Computed values

1. TiRuIrPt (space group Pmmm, no. 47): r2SCAN a 3.839 Å, length of lattice vector b 3.849 Å, lattice constant c 3.887 Å, density 15.50 g/cc, average nearest-neighbor distance 2.718 Å
2. A15 V3Au (space group Pm-3n, no. 223): r2SCAN a 4.840 Å, density 10.24 g/cc, average nearest-neighbor distance 2.491 Å, avg. distance from V to its 14 NNs 2.812 Å [expt.: a = 4.88 Å (A15)]
3. KIBr2 (space group R-3m, no. 166): r2SCAN a 5.231 Å, lattice constant c 24.65 Å, density 2.778 g/cc, average nearest-neighbor distance 2.875 Å
4. h-MgO (space group P63/mmc, no. 194): r2SCAN a 3.479 Å, lattice constant c 4.175 Å, density 3.059 g/cc, average nearest-neighbor distance 2.009 Å, smallest first-neighbour distance of oxygen 2.009 Å, maximum first-shell bond length around oxygen 2.087 Å [expt.: MgO (periclase, Fm-3m): density 3.6 g/cm³ (specific gravity)]
5. Li2O (space group Pnma), -0.8% uniaxial strain along [100]: HSE06 a 5.005 Å, length of lattice vector b 3.088 Å, lattice constant c 5.825 Å, density 2.204 g/cc, average nearest-neighbor distance 1.936 Å, smallest first-neighbour distance of oxygen 1.934 Å [expt.: unstrained Li2O (Fm-3m): density 2.013 g/cm³ (given as specific gravity)]
6. BeAg2I4 (space group I-42m): HSE06 a 6.596 Å, lattice constant c 11.68 Å, density 4.788 g/cc, average nearest-neighbor distance 2.543 Å
7. GaAl3AsSb3 (space group P3m1, no. 156), -1.2% uniaxial strain along [0001]: r2SCAN a 4.282 Å, lattice constant c 13.91 Å, density 4.442 g/cc, average nearest-neighbor distance 2.586 Å, smallest first-neighbour distance of aluminum 2.461 Å, maximum first-shell bond length around aluminum 2.658 Å
8. Mg3Cd3S4Se2 (space group P4mm): r2SCAN a 3.838 Å, lattice constant c 16.28 Å, density 4.821 g/cc, average nearest-neighbor distance 2.676 Å
9. Ga3Al3P2Sb4 (space group P3m1), -1.5% uniaxial strain along [11-20]: r2SCAN a 4.180 Å, lattice constant c 20.76 Å, density 4.483 g/cc, average nearest-neighbor distance 2.506 Å, smallest first-neighbour distance of aluminum 2.384 Å, maximum first-shell bond length around aluminum 2.674 Å
10. NbVFe (space group Imma, no. 74), +1.2% biaxial strain in the (010) plane: r2SCAN a 4.956 Å, length of lattice vector b 5.015 Å, lattice constant c 6.732 Å, density 7.927 g/cc, average nearest-neighbor distance 2.558 Å, smallest first-neighbour distance of niobium 2.800 Å
11. Pd4S (space group P-421c, no. 114): r2SCAN a 5.150 Å, lattice constant c 5.616 Å, density 10.21 g/cc, average nearest-neighbor distance 2.345 Å, avg. distance from S to its 8 NNs 2.415 Å [expt.: a = 5.115, c = 5.59 Å (tetragonal, Pd4Se type), density 10.27 g/cm³ (single crystal, 298 K)]
12. rock-salt HfN (space group Fm-3m), +1.6% uniaxial strain along [111]: r2SCAN a 4.535 Å, density 13.71 g/cc, average nearest-neighbor distance 2.268 Å, smallest first-neighbour distance of hafnium 2.268 Å, maximum first-shell bond length around hafnium 2.268 Å, average strain perpendicular to the loading direction -0.493 % [expt.: unstrained HfN (Fm-3m): density 13.8 g/cm³; unstrained HfN (fcc, Fm-3m): a = 4.52 Å]
13. CsC2O2 (space group C2/m, no. 12), -2.4% uniaxial strain along [010]: r2SCAN a 11.13 Å, length of lattice vector b 6.850 Å, lattice constant c 4.937 Å, density 3.336 g/cc, average nearest-neighbor distance 1.609 Å, smallest first-neighbour distance of cesium 3.044 Å [expt.: CsC2O2 (C2/m): a = 11.177, b = 7.045, c = 4.742 Å (295 K, X-ray powder diffraction, on the paper's own axes)]
14. Ti5TaSb2 (space group P-4m2, no. 115): PBEsol a 5.147 Å, lattice constant c 5.204 Å, density 7.994 g/cc, average nearest-neighbor distance 2.641 Å
15. Mg5ZnO6 (space group R32, no. 155), -1% biaxial strain in the (0001) plane: r2SCAN a 5.959 Å, lattice constant c 12.72 Å, density 3.603 g/cc, average nearest-neighbor distance 1.985 Å, smallest first-neighbour distance of magnesium 1.982 Å, maximum first-shell bond length around magnesium 2.120 Å
16. chalcopyrite ZnSnN2 (space group I-42d), -1% uniaxial strain along [001]: r2SCAN a 4.770 Å, lattice constant c 9.488 Å, density 6.525 g/cc, average nearest-neighbor distance 2.058 Å, smallest first-neighbour distance of zinc 2.053 Å, maximum first-shell bond length around zinc 2.053 Å
17. Cu2HgZrSe2Te2 (space group Fmm2), -1% biaxial strain in the (100) plane: r2SCAN a 8.544 Å, length of lattice vector b 8.512 Å, lattice constant c 11.89 Å, density 6.389 g/cc, average nearest-neighbor distance 2.522 Å, smallest first-neighbour distance of selenium 2.428 Å
18. AuIn3As2Te2 (space group P-4m2, no. 115), at 2 GPa: r2SCAN a 4.371 Å, lattice constant c 12.50 Å, density 6.580 g/cc, average nearest-neighbor distance 2.655 Å, smallest first-neighbour distance of indium 2.631 Å, maximum first-shell bond length around indium 2.792 Å
19. InSnGaF6 (space group P3, no. 143): rVV10 a 5.795 Å, lattice constant c 5.025 Å, density 4.742 g/cc, average nearest-neighbor distance 2.051 Å
20. Cs2Al2P2S (space group C2/m, no. 12), -2% biaxial strain in the (001) plane: HSE06 a 12.86 Å, length of lattice vector b 3.899 Å, lattice constant c 8.777 Å, density 3.594 g/cc, average nearest-neighbor distance 2.613 Å, smallest first-neighbour distance of cesium 3.374 Å
21. SrAu2Te2 (space group P-3m1, no. 164): r2SCAN+D3(BJ) a 4.666 Å, lattice constant c 7.788 Å, density 8.332 g/cc, average nearest-neighbor distance 2.833 Å
22. Sr4CoCuAg2N2 (space group I4/mmm, no. 139): r2SCAN a 7.659 Å, density 5.520 g/cc, average nearest-neighbor distance 2.464 Å
23. TlAsF6 (space group R-3, no. 148): r2SCAN (remark: doubtful: two programs disagree under PBEsol) a 7.471 Å [expt.: a = 7.508, c = 7.674 Å (single crystal, 200 K, single-crystal X-ray diffraction)]
24. MgHgZnSe3 (space group P3m1, no. 156): HSE06 a 4.207 Å, lattice constant c 10.29 Å, density 5.551 g/cc, average nearest-neighbor distance 2.539 Å, smallest first-neighbour distance of selenium 2.464 Å, maximum first-shell bond length around selenium 2.655 Å
25. CsKGeCl6 (space group F-43m, no. 216): HSE06 a 10.24 Å, density 2.829 g/cc, average nearest-neighbor distance 2.599 Å
26. HfPt2S6 (space group R-3): r2SCAN+D3(BJ) a 6.060 Å, lattice constant c 17.29 Å, density 6.894 g/cc, average nearest-neighbor distance 2.416 Å
27. NaBrF2 (space group P63/mmc, no. 194), -0.5% uniaxial strain along [0001]: r2SCAN a 3.772 Å, lattice constant c 11.72 Å, density 3.238 g/cc, average nearest-neighbor distance 2.086 Å, smallest first-neighbour distance of bromine 1.991 Å, maximum first-shell bond length around bromine 1.991 Å
28. CdZn3SeTe3 (space group Amm2, no. 38), +1% biaxial strain in the (010) plane: r2SCAN a 4.374 Å, length of lattice vector b 8.566 Å, lattice constant c 12.37 Å, density 5.519 g/cc, average nearest-neighbor distance 2.587 Å, smallest first-neighbour distance of cadmium 2.677 Å
29. CdPdAu6 (space group I4/mmm, no. 139): r2SCAN a 4.083 Å, lattice constant c 16.68 Å, density 16.72 g/cc, average nearest-neighbor distance 2.888 Å
30. HfTiN2O (space group I4mm), +1.6% biaxial strain in the (110) plane: r2SCAN a 3.899 Å, lattice constant c 10.57 Å, density 5.591 g/cc, average nearest-neighbor distance 1.943 Å, smallest first-neighbour distance of oxygen 1.798 Å, maximum first-shell bond length around oxygen 1.989 Å
31. Ta4CN (space group P-3m1, no. 164): r2SCAN a 3.102 Å, lattice constant c 9.770 Å, density 15.29 g/cc, average nearest-neighbor distance 2.180 Å
32. SrCaCu2Ga2 (space group P-3m1, no. 164): r2SCAN a 4.317 Å, lattice constant c 8.191 Å, density 4.951 g/cc, average nearest-neighbor distance 2.737 Å